With HSE06, we obtain for InHfS4Cl (space group Pmmn) a theoretical band gap of 2.01 eV.
Calculations on RbGeCl3 (space group R3m) with G0W0 with spin-orbit coupling yield a theoretical band gap of 3.73 eV. In experiments on RbGeCl3 (P21/m), the optical gap is 3.9 eV (powder, UV-visible absorption edge).
With HSE06, we obtain for BaCdSbH (space group P3m1) a theoretical band gap of 1.63 eV.
With r2SCAN+rVV10, we obtain for LaRh (space group Pm-3m) a theoretical band gap of 0.00 eV.
Calculations on MgHg3F6 (space group R32) with HSE06 yield a theoretical band gap of 4.03 eV.
Calculations on LaAuSiH (space group P-3m1) with r2SCAN yield a theoretical band gap of 0.00 eV.
With HSE06 with spin-orbit coupling, we obtain for Cs2Te3 (space group Cmc21) a theoretical band gap of 1.10 eV.
Calculations on BePdF4 (space group I-4) with HSE06 yield a theoretical band gap of 3.67 eV.
Calculations on NaBe4TaO7 (space group F-43m) with HSE06 yield a theoretical band gap of 5.77 eV.
With HSE06, we obtain for GeSi2N4 (space group P2_1/m) a theoretical band gap of 5.31 eV.
With HSE06, we obtain for NaLiSnTeO6 (space group R3) a theoretical band gap of 3.28 eV.
With r2SCAN, we obtain for Li2SnGe2 (space group P4/mbm) a theoretical band gap of 0.00 eV.
With HSE06, we obtain for AsPO4 (space group P2_1) a theoretical band gap of 5.69 eV.
Calculations on Pb2MgWO6 (space group Pmn21) with HSE06 yield a theoretical band gap of 3.48 eV.
With r2SCAN+rVV10, we obtain for Rb2PtP2 (space group Cmcm) a theoretical band gap of 0.78 eV.
With HSE06, we obtain for BaLa2SiN4 (space group I-42d) a theoretical band gap of 2.27 eV.